DFT-PBE run on MgPbSSe (R3m), -1.6% biaxial strain in the (11-20) plane finished: reciprocal of the direction-averaged inverse hole effective mass = 0.289 m_e, strain energy E_s = 4.048 meV atom⁻¹, mean in-plane stress (negative in compression) = -1.704 GPa
MACE-MPA-0 (machine-learned potential) run on Al₃Pt₂ (P3̄m1) finished: cell volume per atom = 16 A^3/atom
DFT-PBEsol run on ZrTeO₄ (Cmmm) finished: frequency of the lowest Γ-point optical mode (negative values denote imaginary frequencies) = -239.2 cm^-1, average electronic part of the relative permittivity = 7.186
PBE+U run on Li₅VO₄ (Pmn2₁) finished: cell volume per atom = 10 A^3/atom
MS2 run on K₅LiSe₃ (P6̄2m) finished: effective mass of electrons = 0.34 m_e
PET-OMAD-S (machine-learned potential) run on YAlN2 (R-3m) (remark: without LO-TO splitting) finished: ω_max(Γ) = 639 cm^-1
LAK run on Ba₂ZrRuO₆ (Fm3̄m), under 1.5 GPa pressure finished: magnetic moment per atom = 0.2 μB/atom
PBE+D3(BJ) run on WSTe (P3̄m1), under biaxial strain of -1.5% in the (0001) plane finished: strain energy E_s = 6.828 meV atom⁻¹, mean in-plane stress (negative in compression) = -3.547 GPa
PBE+U run on FeZn₃Si₂O₈ (P2₁/c) finished: magnetic moment per atom = 0.3 μB/atom
WC run on L10 MnPd, shear strain of +1.5% between the [100] and [001] directions finished: magnetic moment per atom = 0.0 μB/atom
DFT-r2SCAN run on HgCd₂S₂Se (P3m1) finished: effective mass of electrons = 0.07 m_e
DFT-PBEsol run on InBGaAl₂P₅ (R3m) finished: a = 3.786 Å, lattice parameter c = 47.19 Å, theoretical density = 3.437 g cm⁻³, average nearest-neighbor distance = 2.267 Å
DFT-r2SCAN run on stannite-type copper cadmium tin selenide finished: cell volume per atom = 25 A^3/atom; vs expt.: volume = 24.26 Å³/atom (diffraction)
DFT (LDA) run on ordered Mg₀.₅Zn₀.₅O (P3m1) finished: frequency of the lowest Γ-point optical mode (negative values denote imaginary frequencies) = 134.4 cm^-1, average electronic part of the relative permittivity = 3.712
r2SCAN+D3(BJ) run on AsNbS₄ (Cm), using the SbNbS₄ cell parameters finished: calculated minimum direct energy gap = 0.858 eV
DFT-HSE06 run on LiAlTe₂ (lithium aluminum ditelluride) (I4̄2d) finished: calculated bandgap energy = 3.2 eV